Computed values

| formula | space group | theory | calculated electronic band gap [eV] | lab value |
|---|---|---|---|---|
| CoAl3 | No. 12 | DFT-r2SCAN | 0.00 | - |
| CeZr6Sn16TcO48 | No. 143 | DFT-HSE06 | 2.70 | - |
| AgAlSnS4 | No. 82 | DFT-HSE06 | 2.79 | - |
| molybdenum(VI) oxide | No. 122 | DFT-r2SCAN | 2.52 | MoO3 (α): band gap = 3.0 eV (approximate, reported values vary from 2.7 to 3.2 eV) |
| LaY3Hf2Ta2N10 | No. 1 | HSEsol | 0.80 | - |
| Sr2RhSn | No. 38 | DFT-r2SCAN | 0.00 | - |
| AgCl | F-43m | DFT-HSE06 | 2.68 | AgCl (Fm-3m): band gap = 3.0 eV |
| NiHf7Ge16O48 | No. 3 | DFT-HSE06 | 2.54 | - |
| (SF6)(F2) | No. 2 | DD-r2SCANH | 12.97 | - |
| SrAgAs | No. 194 | DFT-HSE06 | 0.36 | - |
| Fe4CoGa2 | No. 166 | DFT-r2SCAN | 0.00 | - |
| TaNBrCl | No. 12 | DFT-HSE06 | 3.02 | - |
| delafossite cuprous aluminate | No. 166 | DFT-r2SCAN | 2.24 | - |
| Mn2Ga2S5 | No. 164 | DFT-r2SCAN | 0.77 | band gap = 1.58 eV (powder, diffuse reflectance) |
| CsTi10Ge10Sb10 | No. 139 | r2SCAN+rVV10 | 0.00 | - |
| ZrTa3C3As2 | No. 10 | DFT-r2SCAN | 0.00 | - |
| Ag2TeF6 | P42/mnm | r2SCAN+rVV10 | 2.83 | - |
| Ag15CdMnIn15Se16S16 | No. 3 | r2SCAN+rVV10 | 0.57 | - |
| LaNi2Ga | Pmma | DFT-r2SCAN | 0.00 | - |
| Ba15EuSc16O40 | No. 6 | DFT-HSE06 | 1.59 | - |
| ZrZn2Al | P4/mmm | DFT-r2SCAN | 0.00 | - |
| Rb3LiZn2Mo4O16 | No. 122 | DFT-HSE06 | 5.67 | - |
| HgZnBe2Te4 | I-4 | G0W0 with spin-orbit coupling | 2.20 | - |
| Ca3TeSe2 | No. 164 | r2SCAN+rVV10 | 1.86 | - |
| Mg9S8Cl14 | No. 2 | DFT-HSE06 | 3.34 | - |
| Ac4Al3CrO12 | No. 123 | DFT-HSE06 | 4.47 | - |
| Ba3Sr9Bi4I6Br6 | No. 123 | DFT-HSE06 | 1.60 | - |
| Sr12Ca4BiAs3Te10 | R-3m | DFT-HSE06 | 2.13 | - |
| Mg3SnMo6O16 | No. 166 | DFT-HSE06 | 2.19 | - |
| RbTiO2 | R-3m | DFT (LDA) | 0.00 | - |
| MgCdS2 | P-4m2 | DFT-HSE06 | 3.15 | - |
| Ti4SiB7 | Pmmm | DFT-r2SCAN | 0.00 | - |